First-principles data

When monoclinic NaNiO₂ is calculated with r2SCAN+U and HSE06, the electronic permittivity is 5.02, the ionic permittivity is 3.81, the refractive index is 2.24, the birefringence is 0.837, the reflectance below the gap is 0.147 and the electronic polarisability is 5.38 Å³ per formula unit.
When Co2 O8 Sr1 V2 (I4₁cd, tetragonal) is calculated with HSE06, the electronic permittivity is 4.19, the refractive index is 2.05, the birefringence is 0.013, the reflectance below the gap is 0.118 and the electronic polarisability is 19.5 Å³ per formula unit.
We ran HSE06 on O5 Te1 W1 (Cc, monoclinic) and found that its electronic permittivity is 4.69, its refractive index is 2.17, its birefringence is 0.195, its reflectance below the gap is 0.136 and its electronic polarisability is 13.0 Å³ per formula unit.
When La3AsS6 (Cmc21) is calculated with HSE06, the electronic permittivity is 5.74, the refractive index is 2.40, the birefringence is 0.023, the reflectance below the gap is 0.169 and the electronic polarisability is 39.5 Å³ per formula unit.
When C₁₄H₁₈O₁₂S₂Zn (P1̄, triclinic) is calculated with HSE06, the electronic permittivity is 2.83, the refractive index is 1.68, the birefringence is 0.314, the reflectance below the gap is 0.065 and the electronic polarisability is 38.8 Å³ per formula unit.
We ran r2SCAN and r2SCAN+rVV10 on Ag1 S1 Te1 Y1 (R3̄m, rhombohedral) and found that its electronic permittivity is 8.22, its ionic permittivity is 8.28, its refractive index is 2.87, its birefringence is 0.069, its reflectance below the gap is 0.233 and its electronic polarisability is 17.1 Å³ per formula unit.
We ran HSE06 on Cd1 Mg1 Se2 (P3m1, trigonal) and found that its electronic permittivity is 5.03, its refractive index is 2.24, its birefringence is 0.010, its reflectance below the gap is 0.147 and its electronic polarisability is 14.9 Å³ per formula unit.
When F7 Sm1 Zr1 (P2₁, monoclinic) is calculated with r2SCAN, the electronic permittivity is 2.22, the ionic permittivity is 5.21, the refractive index is 1.49, the birefringence is 0.010, the reflectance below the gap is 0.039 and the electronic polarisability is 10.1 Å³ per formula unit.
We ran HSE06 on B4 C1 (Cm, monoclinic) and found that its electronic permittivity is 6.50, its refractive index is 2.55, its birefringence is 0.036, its reflectance below the gap is 0.191 and its electronic polarisability is 5.58 Å³ per formula unit. Experimentally, B4 C1 (trigonal, R-3m) has a refractive index of 3.231 (at 589 nm).
We ran r2SCAN and r2SCAN+rVV10 on Cs2 Ge2 Hg3 S8 (P1̄, triclinic) and found that its electronic permittivity is 4.95, its ionic permittivity is 6.08, its refractive index is 2.23, its birefringence is 0.196, its reflectance below the gap is 0.144 and its electronic polarisability is 56.5 Å³ per formula unit.
When Ba3 O9 Sb2 Zn1 (P6₃/mmc, hexagonal) is calculated with HSE06, the electronic permittivity is 3.78, the refractive index is 1.94, the birefringence is 0.032, the reflectance below the gap is 0.103 and the electronic polarisability is 24.8 Å³ per formula unit.
When Ba3 Ni1 O9 Ta2 (P3̄m1, trigonal) is calculated with HSE06, the electronic permittivity is 4.34, the refractive index is 2.08, the birefringence is 0.015, the reflectance below the gap is 0.123 and the electronic polarisability is 25.6 Å³ per formula unit.
When Ni1 P1 S4 (P1̄, triclinic) is calculated with r2SCAN+rVV10 and PBEsol+U, the electronic permittivity is 6.53, the ionic permittivity is 3.22, the refractive index is 2.55, the birefringence is 1.067, the reflectance below the gap is 0.191 and the electronic polarisability is 22.4 Å³ per formula unit.
When inverse spinel Zn2SnO4 (Imma) is calculated with r2SCAN, the electronic permittivity is 4.08, the ionic permittivity is 6.80, the refractive index is 2.02, the birefringence is 0.068, the reflectance below the gap is 0.114 and the electronic polarisability is 9.80 Å³ per formula unit. As measured, Zn2SnO4 (Fd-3m) has an electronic permittivity of 4.06 (film, optical reflectance) and a refractive index of 2.
We ran HSE06 on C₆H₆AgClO₄ (Cmcm, orthorhombic) and found that its electronic permittivity is 2.98, its refractive index is 1.73, its birefringence is 0.161, its reflectance below the gap is 0.071 and its electronic polarisability is 16.8 Å³ per formula unit.
We ran r2SCAN on Al2 B2 O7 Sr1 (R3̄c, rhombohedral) and found that its electronic permittivity is 2.36, its refractive index is 1.54, its birefringence is 0.070, its reflectance below the gap is 0.045, its electronic polarisability is 12.5 Å³ per formula unit and its highest polar longitudinal frequency is 1406 cm-1.
We ran HSE06 on O9 Si3 Sr1 Ti1 (P6̄c2, hexagonal) and found that its electronic permittivity is 2.95, its refractive index is 1.72, its birefringence is 0.047, its reflectance below the gap is 0.070 and its electronic polarisability is 17.0 Å³ per formula unit.
We ran r2SCAN on Ba2 Nb2 O10 Te1 (Pbca, orthorhombic) and found that its electronic permittivity is 3.82, its ionic permittivity is 12.2, its refractive index is 1.95, its birefringence is 0.132, its reflectance below the gap is 0.104 and its electronic polarisability is 26.1 Å³ per formula unit.
We ran r2SCAN on Cu2 O2 S2 Sr2 Zn1 (I4/mmm, tetragonal) and found that its electronic permittivity is 5.92, its ionic permittivity is 12.8, its refractive index is 2.43, its birefringence is 0.082, its reflectance below the gap is 0.174 and its electronic polarisability is 21.0 Å³ per formula unit.
When Mg2 Sb2 Sr1 (P3̄m1, trigonal) is calculated with r2SCAN and r2SCAN+rVV10, the electronic permittivity is 8.48, the ionic permittivity is 5.12, the refractive index is 2.91, the birefringence is 0.011, the reflectance below the gap is 0.239 and the electronic polarisability is 25.6 Å³ per formula unit.
When olivine NaYbGeO₄ is calculated with HSE06, the electronic permittivity is 3.00, the refractive index is 1.73, the birefringence is 0.039, the reflectance below the gap is 0.072 and the electronic polarisability is 8.96 Å³ per formula unit.
We ran r2SCAN on kyanite-type Al₂GeO₅ (P1̄, triclinic) and found that its electronic permittivity is 3.16, its ionic permittivity is 5.46, its refractive index is 1.78, its birefringence is 0.010, its reflectance below the gap is 0.078 and its electronic polarisability is 7.74 Å³ per formula unit.
We ran HSE06 on As3 O12 Rb1 Sn2 (R3̄c, rhombohedral) and found that its electronic permittivity is 2.85, its refractive index is 1.69, its birefringence is 0.024, its reflectance below the gap is 0.065 and its electronic polarisability is 25.2 Å³ per formula unit.
We ran HSE06 on Au1 Gd3 O6 (P1̄, triclinic) and found that its electronic permittivity is 4.45, its refractive index is 2.11, its birefringence is 0.277, its reflectance below the gap is 0.127 and its electronic polarisability is 18.0 Å³ per formula unit.